Calculated properties

Q: What does LDA give for a sheet of trigonal cuprous iodide (P3m1, no. 156) (2L)?
A: The IP is 4.78 eV.
When CuI (F-43m) is measured, the ionisation energy is 6 eV (photoemission threshold).

Q: What does PBE give for a (001) slab of monoclinic intermetallic CoAl₂ (P2/m, no. 10) (d_slab = 6.3 Å)?
A: The avg. NN distance r_NN is 2.524 Å, the height difference between the highest and lowest nuclei in the film is 4.772 Å and the smallest interatomic separation is 2.443 Å.

Task: estimate the WC result for a (010) slab of α-PbO2-type germanium oxide (d_slab = 10.8 Å) (remark: doubtful: it includes the strain energy of another functional's geometry).
Answer: specific surface energy 1.63 J/m²

Q: What does PET-OMat-S (machine-learned potential) give for Al replacing Sn (AlSn) in rhombohedral zinc tin trioxide (R32, no. 155) (1 in every 8 substituted)?
A: The energy of substitution is -2.06 eV.

Q: What does r2SCAN give for Ag replacing Ti (AgTi) in hexagonal zirconium titanium silicide Zr₃Ti₂Si₃ (P6₃/mcm, no. 193) (1 in every 8 substituted)?
A: The density of electronic states g(E) within roughly 0.4 eV on either side of the Fermi level is 0.564 states/eV per atom.

Task: estimate the PBEsol result for a (110) slab of orthorhombic intermetallic FeCoNi₂ (Pmmm, no. 47) (d_slab = 6.0 Å).
Answer: work function φ 5.21 eV

Q: What does PBE give for a (0001) film of cobalt metal (≈8 Å thick, Co → Ni substitution at the outermost Co sites)?
A: The total magnetic moment per atom is 1.18 μB/atom.

Task: estimate the PBEsol result for a sheet of trigonal platinum(IV) sulfide (P-3m1, no. 164) (layer count 1).
Answer: calculated band gap 1.79 eV
In experiments on PtS2 (1T layered, P-3m1), the band gap is 1.03 eV (few layers, film, 3.8 nm, 77 K, STS).